Simulation summary

r2SCAN gives CNTi2 [R-3m] (+4.5% shear strain between [0001] and [11-20]) a mean distance to the nearest neighbour of 2.098 Å, a shortest distance from C to its first shell of neighbours of 2.105 Å and a longest distance from C to its first shell of neighbours of 2.158 Å.

GFN1-xTB (tight binding) gives N8Si5Zr [I-4] a theoretical band gap of 1.84 eV.

r2SCAN gives Al9NbTa2 [Fmmm] (remark: doubtful: it includes the strain energy of another functional's geometry) a formation energy of -0.41 eV/atom.

PBE0@PBE gives HgMgS2 [P3m1] (+2% uniaxial strain along [0001]) a theoretical band gap of 2.33 eV.

LDA gives AsIn2N [R3m] (remark: without LO-TO splitting) a highest zone-center phonon of 483 cm-1.

PBE predicts that BaCrCuO5Y [P4mm] has a magnetic moment of 0.31 μB/atom.

PBE gives PbCl2 [Fm-3m] (-3% uniaxial strain along [110]) a volume of 29.1 Å³/atom. When unstrained PbCl2 (Pnma) is measured, the volume is 25.91 Å³/atom (diffraction).

SCAN predicts that AlIn5P6 [P-4m2] has a hole mass (harmonic mean over directions) of 0.209 m_e.

LAK predicts that CdO [F-43m] (-1.5% biaxial strain in the (001) plane) (remark: doubtful: the differences between the cells may be largely numerical noise or rounding) has a lowest optical phonon at the zone centre (negative if imaginary) of 343.0 cm⁻¹.

PBEsol gives BaB2ZrO6 [R-3] (+2% biaxial strain in the (0001) plane) a lattice constant a of 5.273 Å, a lattice constant c of 16.34 Å, a density of 4.381 g/cm³, a mean distance to the nearest neighbour of 1.598 Å, a shortest distance from O to its first shell of neighbours of 1.382 Å and a longest distance from O to its first shell of neighbours of 1.382 Å.

PBEsol gives BH4Na [P42/nmc] an elastic constant C33 of 51.23 GPa, an elastic constant C44 of 10.00 GPa, a Poisson's ratio (Hill average) of 0.270, a longitudinal speed of sound in a polycrystal of 5.827 km/s, a transverse speed of sound in a polycrystal of 3.269 km/s and an elastic Debye temperature of 529.3 K.

PBEsol gives Mg5In2 [C2/m] (+1% biaxial strain in the (100) plane) (remark: doubtful) an energy relative to the unstrained cell of 0.957 meV/atom.

SCAN gives B2 AlRh [Pm-3m] a volume of 13.0 Å³/atom.

PBE0 predicts that Ga2SSe [P3m1] (at 4.5 GPa) has a theoretical smallest direct gap of 2.776 eV.

MEAM (force field) gives Fe3Mn [P-6m2] an energy relative to the P2/m structure of 19.83 meV/atom.

MACE-MPA-0 (machine-learned potential) gives CaO6Ru2Sr [I-42m] (-1.2% biaxial strain in the (001) plane) a volume of 12.1 Å³/atom.

LAK gives rock-salt NaBr [Fm-3m] (-2.4% biaxial strain in the (001) plane) a hole mass (harmonic mean over directions) of 1.006 m_e, an energy relative to the unstrained cell of 7.196 meV/atom and a mean in-plane stress, positive in tension of -1.980 GPa.

LDA gives C2GeSn3 [P3m1] a density of 6.503 g/cm³, a mean distance to the nearest neighbour of 2.301 Å, a lattice constant a of 3.537 Å, a lattice constant c of 21.34 Å and a mean distance from the Sn site to its first shell of neighbours of 2.323 Å.

MACE-MPA-0 (machine-learned potential) predicts that Pb2TiRuO6 [P4/mmm] has a lowest optical phonon at the zone centre (negative if imaginary) of -90.20 cm⁻¹.

PBE gives Cu [Fm-3m] a density of states within about 0.4 eV of the Fermi level of 0.318 states/eV per atom.

LDA gives Ni3RuSi4 [Pm] a density of states within about 0.2 eV of the Fermi level of 0.231 states/eV per atom.

HSE06@PBE gives SiH [P-3m1] (-3% biaxial strain in the (0001) plane, other dimensions held) a theoretical band gap of 2.59 eV.

PBEsol predicts that wolframite-type FeO4W (+2% uniaxial strain along [001], other dimensions held) has a magnetic moment of 0.67 μB/atom.

PET-OMat-S (machine-learned potential) predicts that Bi2LaLi3 [P-3m1] has a lowest optical phonon at the zone centre (negative if imaginary) of 60.68 cm⁻¹.

GW (G0W0 from PBE) predicts that orthorhombic BaO3Ti has a theoretical band gap of 3.72 eV. When BaO3Ti (tetragonal, P4mm) is measured, the band gap is 3.2 eV.

r2SCAN predicts that AuF4Ga [Cmmm] (on the lattice of AuAlF4) has a theoretical band gap of 0.58 eV.

LDA gives a two-dimensional (2D) nanosheet of AsMn2PTe6 a magnetic moment of 0.39 μB/atom.

PBE predicts that C2Hf5N3 [C2/m] (-3% biaxial strain in the (001) plane) has a density of states within about 0.2 eV of the Fermi level of 0.227 states/eV per atom and a mean in-plane stress, positive in tension of -19.48 GPa.

BLYP predicts that beta-Li3O4P [Pmn21] has a volume of 10.3 Å³/atom. When Li3O4P (Pmn21) is measured, the volume is 9.72 Å³/atom (diffraction).

PBEsol predicts that SeSn4Te3 [P4/mmm] (-3% biaxial strain in the (001) plane) has a lowest optical phonon at the zone centre (negative if imaginary) of 19.69 cm⁻¹.

PBEsol predicts that CoNi3 [I4/mmm] (+3% uniaxial strain along [001]) has a magnetic moment of 0.89 μB/atom. Experiment gives unstrained CoNi3 (Fm-3m) a saturation moment per atom of 0.9 μB (extrapolated to 0 K and infinite field, magnetic induction).

PBE predicts that Cd2P2O7 [C2/m] (at 3 GPa) has a hole mass (harmonic mean over directions) of 1.525 m_e.